DFT-r2SCAN predicts that δ-Al3Ni2 (space group P-3m1) has a cell parameter a of 4.003 Å, a cell length c of 4.861 Å, a density of 4.883 g/cc, an average nearest-neighbour interatomic distance of 2.419 Å, a smallest first-neighbour distance of nickel of 2.418 Å and a longest Ni–neighbour distance in the first coordination sphere of 2.714 Å. Measurements on Al3Ni2 (P-3m1) find a = 4.036, c = 4.9 Å (Ni2Al3 type) and a density of 4.9 g/cm³.
DFT-PBEsol predicts that wolframite NiWO4 (moments aligned in the same direction) has a cell parameter a of 4.530 Å, a b lattice parameter of 5.624 Å, a cell length c of 4.893 Å, a density of 8.166 g/cc and an average nearest-neighbour interatomic distance of 1.878 Å. In experiments on NiWO4 (monoclinic wolframite, P2/c), a = 4.599, c = 4.907 Å (diffraction, on the paper's own axes).
r2SCAN+rVV10 predicts that trigonal W2CrSe4Te2 (space group P3m1, no. 156) (under 6 GPa) has a cell parameter a of 3.284 Å, a cell length c of 19.51 Å, a density of 9.025 g/cc, an average nearest-neighbour interatomic distance of 2.536 Å, a smallest first-neighbour distance of tungsten of 2.520 Å and a longest W–neighbour distance in the first coordination sphere of 2.522 Å.
DFT-r2SCAN predicts that cubic MnIrCoGe (space group F-43m, no. 216) has a cell parameter a of 5.924 Å, a density of 12.10 g/cc and an average nearest-neighbour interatomic distance of 2.565 Å.
DFT-r2SCAN gives hexagonal Fe6In2SnSb (space group P-6m2, no. 187) (ferromagnetic order) a cell parameter a of 4.327 Å, a cell length c of 10.52 Å, a density of 7.838 g/cc and an average nearest-neighbour interatomic distance of 2.483 Å.
DFT-r2SCAN gives trigonal RuNi4Al5 (space group P3m1, no. 156) (under 2 GPa) a cell parameter a of 2.724 Å, a cell length c of 19.76 Å, a density of 6.154 g/cc, an average nearest-neighbour interatomic distance of 2.438 Å and a mean distance d_avg of the 12 nearest atoms from the Ru site of 2.639 Å.
DFT-r2SCAN gives Ti2AlC MAX phase (space group P63/mmc, no. 194) a cell parameter a of 3.055 Å, a cell length c of 13.72 Å, a density of 4.037 g/cc, an average nearest-neighbour interatomic distance of 2.299 Å, a smallest first-neighbour distance of carbon of 2.103 Å and a longest C–neighbour distance in the first coordination sphere of 2.103 Å. In experiments on it, a = 3.04, c = 13.6 Å (powder, XRD) and the density is 4.1 g/cm³ (211 MAX phase).
DFT-r2SCAN gives orthorhombic YNiCu (space group Pmma, no. 51) (under biaxial strain of -1% in the (100) plane) a cell parameter a of 4.072 Å, a b lattice parameter of 3.665 Å, a cell length c of 7.048 Å, a density of 6.666 g/cc, an average nearest-neighbour interatomic distance of 2.513 Å and a smallest first-neighbour distance of yttrium of 2.869 Å.
DFT-r2SCAN gives orthorhombic Ti2PtSiGe (space group Pmc21, no. 26) a cell parameter a of 3.828 Å, a b lattice parameter of 6.309 Å, a cell length c of 6.297 Å, a density of 8.550 g/cc and an average nearest-neighbour interatomic distance of 2.471 Å.
r2SCAN+rVV10 predicts that cubic CSe2 (space group Pa-3, no. 205) (under 1.5 GPa) has a cell parameter a of 6.776 Å, a density of 3.629 g/cc, an average nearest-neighbour interatomic distance of 1.690 Å, a smallest first-neighbour distance of carbon of 1.690 Å, a longest C–neighbour distance in the first coordination sphere of 1.690 Å and a (V − V_0)/V_0 of -11.69 %.
DFT-r2SCAN predicts that V3NiO8 (space group Cm) has a cell parameter a of 11.81 Å, a b lattice parameter of 3.715 Å, a cell length c of 6.368 Å, a density of 4.214 g/cc, an average nearest-neighbour interatomic distance of 1.774 Å and a lattice parameter β (conventional cell) of 106.7 °.
DFT-r2SCAN gives PbGe3O8 (space group C2/m) a cell parameter a of 8.994 Å, a b lattice parameter of 6.047 Å, a cell length c of 4.592 Å, a density of 7.357 g/cc, an average nearest-neighbour interatomic distance of 1.913 Å and a lattice parameter β (conventional cell) of 91.31 °.
DFT-PBEsol predicts that tetragonal Mn2GaAl (space group P4/mmm, no. 123) has a cell parameter a of 2.963 Å, a cell length c of 5.625 Å, a density of 6.948 g/cc and an average nearest-neighbour interatomic distance of 2.513 Å.
DFT-r2SCAN gives InBi (space group P2/m) (P2/m order with 50% unlike pairs) a cell parameter a of 7.132 Å, a b lattice parameter of 5.687 Å, a cell length c of 9.231 Å, a density of 8.939 g/cc, an average nearest-neighbour interatomic distance of 3.130 Å and a lattice parameter β (conventional cell) of 105.4 °.
DFT-r2SCAN predicts that Cd3SbBr3 (space group Pm-3m) (-3.6% biaxial strain in the (111) plane) has a cell parameter a of 5.783 Å, a density of 6.022 g/cc, an average nearest-neighbour interatomic distance of 2.892 Å, a smallest first-neighbour distance of cadmium of 2.892 Å, a longest Cd–neighbour distance in the first coordination sphere of 2.892 Å and a lattice strain perpendicular to the (111) planes of 3.906 %.
DFT-r2SCAN gives K4Pt2Te3Se (space group Cm) a cell parameter a of 8.780 Å, a b lattice parameter of 10.19 Å, a cell length c of 7.858 Å, a density of 5.340 g/cc, an average nearest-neighbour interatomic distance of 2.924 Å and a lattice parameter β (conventional cell) of 116.9 °.
DFT-r2SCAN predicts that monoclinic Pd8Sn3Pb (space group Pm, no. 6) has a cell parameter a of 5.749 Å, a b lattice parameter of 4.348 Å, a cell length c of 8.257 Å, a density of 11.38 g/cc, an average nearest-neighbour interatomic distance of 2.705 Å and a lattice parameter β (conventional cell) of 90.47 °.
DFT-HSE06 gives monoclinic La4N2O3 (space group C2/m, no. 12) a cell parameter a of 12.18 Å, a b lattice parameter of 3.683 Å, a cell length c of 9.371 Å, a density of 6.069 g/cc, an average nearest-neighbour interatomic distance of 2.396 Å and a lattice parameter β (conventional cell) of 124.7 °.
DFT-r2SCAN gives tetragonal MoWO6 (space group P4mm, no. 99) (under biaxial strain of -3% in the (001) plane) a cell parameter a of 5.138 Å, a density of 5.617 g/cc, an average nearest-neighbour interatomic distance of 1.788 Å and a longest Mo–neighbour distance in the first coordination sphere of 1.860 Å.
DFT-HSE06 gives orthorhombic Cs2PbTe2 (space group Ibam, no. 72) a cell parameter a of 8.456 Å, a b lattice parameter of 15.62 Å, a cell length c of 7.863 Å, a density of 4.658 g/cc and an average nearest-neighbour interatomic distance of 3.437 Å.
DFT-HSE06 predicts that Li4CuCl5 (space group R3m) has a cell parameter a of 3.871 Å, a cell length c of 47.28 Å, a density of 2.180 g/cc and an average nearest-neighbour interatomic distance of 2.365 Å.
DFT-r2SCAN gives rhombohedral Ni3InSnS2 (space group R-3m, no. 166) (under biaxial strain of +0.75% in the (0001) plane) a cell parameter a of 5.438 Å, a cell length c of 13.27 Å, a density of 6.945 g/cc, an average nearest-neighbour interatomic distance of 2.323 Å, a smallest first-neighbour distance of indium of 2.712 Å and a longest In–neighbour distance in the first coordination sphere of 2.712 Å.
DFT-PBEsol gives rhombohedral RuCoNi2Si8 (space group R-3m, no. 166) a cell parameter a of 3.809 Å, a cell length c of 37.95 Å, a density of 5.243 g/cc, an average nearest-neighbour interatomic distance of 2.323 Å, a smallest first-neighbour distance of nickel of 2.331 Å and a longest Ni–neighbour distance in the first coordination sphere of 2.350 Å.
DFT-PBEsol predicts that trigonal RbCrSe2O8 (space group P-3, no. 147) (moments aligned in the same direction) has a cell parameter a of 4.956 Å, a cell length c of 8.597 Å, a density of 3.844 g/cc and an average nearest-neighbour interatomic distance of 1.803 Å.
DFT-HSE06 predicts that orthorhombic BaSrSnO4 (space group Cmc21, no. 36) has a cell parameter a of 5.804 Å, a b lattice parameter of 12.92 Å, a cell length c of 5.835 Å, a density of 6.188 g/cc and an average nearest-neighbour interatomic distance of 2.190 Å.
r2SCAN+rVV10 predicts that monoclinic GaSbSe (space group Cm, no. 8) (under 2 GPa) has a cell parameter a of 15.05 Å, a b lattice parameter of 3.861 Å, a cell length c of 6.187 Å, a density of 5.455 g/cc, an average nearest-neighbour interatomic distance of 2.492 Å and a smallest first-neighbour distance of selenium of 2.426 Å.
DFT-r2SCAN gives tetragonal CdHgSe2 (space group P4/mmm, no. 123) a cell parameter a of 4.013 Å, a cell length c of 17.50 Å, a density of 8.324 g/cc, an average nearest-neighbour interatomic distance of 2.836 Å, a smallest first-neighbour distance of cadmium of 2.831 Å and a longest Cd–neighbour distance in the first coordination sphere of 2.860 Å.
DFT-r2SCAN predicts that CaSrV2O6 (space group I-42m) (at 4 GPa) has a cell parameter a of 5.333 Å, a cell length c of 7.587 Å, a density of 5.012 g/cc, an average nearest-neighbour interatomic distance of 2.026 Å and a mean distance d_avg of the 6 nearest atoms from the V site of 1.895 Å.
DFT-r2SCAN predicts that monoclinic NiPtTe10 (space group C2/m, no. 12) has a cell parameter a of 10.41 Å, a b lattice parameter of 8.140 Å, a cell length c of 9.821 Å, a density of 7.172 g/cc, an average nearest-neighbour interatomic distance of 2.715 Å and a lattice parameter β (conventional cell) of 121.7 °.
DFT-PBEsol gives orthorhombic Mn4Pt2CuAg (space group C222, no. 21) (under biaxial strain of +3% in the (001) plane) a cell parameter a of 5.461 Å, a b lattice parameter of 7.974 Å, a cell length c of 5.234 Å, a density of 11.38 g/cc, an average nearest-neighbour interatomic distance of 2.591 Å and a smallest first-neighbour distance of silver of 2.617 Å.
DFT-r2SCAN predicts that trigonal Pt3Pd2Cu (space group P-3m1, no. 164) (under 9 GPa) has a cell parameter a of 2.713 Å, a cell length c of 13.29 Å, a density of 16.89 g/cc, an average nearest-neighbour interatomic distance of 2.655 Å, a smallest first-neighbour distance of palladium of 2.713 Å and a longest Pd–neighbour distance in the first coordination sphere of 2.779 Å.
DFT-PBEsol predicts that orthorhombic NiAg (space group Pmma, no. 51) (ferromagnetic order) has a cell parameter a of 4.362 Å, a b lattice parameter of 2.680 Å, a cell length c of 4.619 Å, a density of 10.24 g/cc and an average nearest-neighbour interatomic distance of 2.597 Å.